[PET-MAD-S 1.6 (machine-learned potential)] In5GaP6 in No. 156: lowest optical phonon frequency at Γ (imaginary shown as negative) = 35.34 1/cm, isotropic average of the lattice thermal conductivity tensor at 300 K = 38.12 W/(m K), κ_lat ⊥ c at 300 K = 40.75 W/(m K), phonon thermal conductivity along the c-axis at 300 K = 32.87 W/(m K), mean κ_lat of the monoisotopic crystal at T = 300 K = 38.48 W/(m K)
[GGA-PBEsol] Zn2SnSe4 in I-4, at 1.5 GPa: lowest optical phonon frequency at Γ (imaginary shown as negative) = 67.04 1/cm
[r²SCAN+rVV10] SnZnSeTe in No. 186: lowest optical phonon frequency at Γ (imaginary shown as negative) = 15.43 1/cm
[GGA-PBEsol] SrAgZn2Si2 in No. 164: lowest optical phonon frequency at Γ (imaginary shown as negative) = 75.79 1/cm
[GGA-PBEsol] MgB2C2 in Pnnm, at 15 GPa: lowest optical phonon frequency at Γ (imaginary shown as negative) = 173.2 1/cm, isotropic average of the lattice thermal conductivity tensor at 300 K = 63.95 W/(m K), mean κ_lat of the monoisotopic crystal at T = 300 K = 72.41 W/(m K)
[MACE-MPA-0 (machine-learned potential)] Ba2TaO4 in No. 139, at 2 GPa: lowest optical phonon frequency at Γ (imaginary shown as negative) = 76.14 1/cm
[GGA-PBEsol] K2PBr5 in I4mm: lowest optical phonon frequency at Γ (imaginary shown as negative) = 17.66 1/cm, average high-frequency dielectric constant = 3.788, directionally averaged long-wavelength refractive index = 1.946, birefringence (ne − no) = -0.257
[GGA-PBEsol] Sc2YGaN4 in No. 160: lowest optical phonon frequency at Γ (imaginary shown as negative) = 92.29 1/cm, average high-frequency dielectric constant = 10.45, directionally averaged long-wavelength refractive index = 3.232
[SevenNet-l3i5 (machine-learned potential)] Hf2CS in No. 160: lowest optical phonon frequency at Γ (imaginary shown as negative) = 101.6 1/cm
[GGA-PBEsol] HfTaPt10 in No. 12: lowest optical phonon frequency at Γ (imaginary shown as negative) = 73.92 1/cm
[r²SCAN] NbOsBi in No. 216, on the lattice of NbOsSb: lowest optical phonon frequency at Γ (imaginary shown as negative) = 178.2 1/cm
[GGA-PBEsol] ordered Ge0.875Si0.125 in No. 8, +4.5% shear strain between [100] and [010]: lowest optical phonon frequency at Γ (imaginary shown as negative) = 58.28 1/cm
[GGA-PBEsol] PbNb2O6 in No. 12: lowest optical phonon frequency at Γ (imaginary shown as negative) = 54.56 1/cm, average high-frequency dielectric constant = 5.253, directionally averaged long-wavelength refractive index = 2.292 [experiment: PbNb2O6 (changbaiite (trigonal), R3m): refractive index 2.485 (at 589 nm, along c)]
[PET-MAD-S 1.6 (machine-learned potential)] Cs2AgCl in Cmcm: lowest optical phonon frequency at Γ (imaginary shown as negative) = 26.86 1/cm
[GFN1-xTB (tight binding)] wurtzite InAs: lowest optical phonon frequency at Γ (imaginary shown as negative) = 14.98 1/cm
[GGA-PBEsol] Lu3C2 in No. 164: lowest optical phonon frequency at Γ (imaginary shown as negative) = 52.18 1/cm
[HSE12s] anti-CdI2-type Ti2O in P-3m1, +1.5% shear strain between [11-20] and [1-100]: lowest optical phonon frequency at Γ (imaginary shown as negative) = 184.9 1/cm
[r²SCAN] SrBi2S6 in No. 162, +2% uniaxial strain along [1-100]: lowest optical phonon frequency at Γ (imaginary shown as negative) = 30.35 1/cm
[LDA] CuAgCdSnS4 in No. 82: lowest optical phonon frequency at Γ (imaginary shown as negative) = 44.66 1/cm
[GGA-PBEsol] Ga3AlAs2Sb2 in No. 156: lowest optical phonon frequency at Γ (imaginary shown as negative) = 36.01 1/cm
[MACE-MPA-0 (machine-learned potential)] MoCrN in No. 129: lowest optical phonon frequency at Γ (imaginary shown as negative) = 98.10 1/cm
[PET-OMat-S (machine-learned potential)] NiCu2In in P4/mmm: lowest optical phonon frequency at Γ (imaginary shown as negative) = 115.0 1/cm
[r²SCAN] Li2MgGeTe4 in I-4, +1% biaxial strain in the (001) plane: lowest optical phonon frequency at Γ (imaginary shown as negative) = 45.51 1/cm, average high-frequency dielectric constant = 6.052, directionally averaged long-wavelength refractive index = 2.460
[HSE] InB4N5 in No. 119: lowest optical phonon frequency at Γ (imaginary shown as negative) = 135.5 1/cm
[GGA-PBEsol] Sc3RhNi2 in No. 123: lowest optical phonon frequency at Γ (imaginary shown as negative) = 94.82 1/cm, phonon resistivity ρph perpendicular to c at T = 300 K = 10.61 micro-ohm cm, phonon-limited resistivity along the c axis at 300 K = 7.429 micro-ohm cm, total EPC strength λ = 0.204, electron mean free path (EMFP) at 300 K = 11.22 nm
[r²SCAN+D3(BJ)] n = 3 Ruddlesden–Popper Sr4Ti3O10, -0.5% biaxial strain in the (001) plane: lowest optical phonon frequency at Γ (imaginary shown as negative) = 75.86 1/cm, average high-frequency dielectric constant = 5.094, directionally averaged long-wavelength refractive index = 2.257, birefringence (ne − no) = -0.043 [experiment: unstrained Sr4Ti3O10 (I4/mmm): electronic permittivity 4.7 (powder, infrared reflectivity fit)]
[HSEsol] BeLi2Cl4 in No. 121: lowest optical phonon frequency at Γ (imaginary shown as negative) = 71.74 1/cm
[r²SCAN+D3(BJ)] In2Ga2S3Se in No. 156, at 4.5 GPa: lowest optical phonon frequency at Γ (imaginary shown as negative) = 32.85 1/cm
[HSE] Ta2PtAl3 in No. 194: lowest optical phonon frequency at Γ (imaginary shown as negative) = 84.40 1/cm
[GGA-PBEsol] TbRu2B2 in I4/mmm, on the lattice of TbFe2B2: lowest optical phonon frequency at Γ (imaginary shown as negative) = 144.7 1/cm
[GGA-PBEsol] Ir2Si in No. 225: lowest optical phonon frequency at Γ (imaginary shown as negative) = 160.7 1/cm
[HSE] Sr2CaRuO6 in No. 87: lowest optical phonon frequency at Γ (imaginary shown as negative) = -48.02 1/cm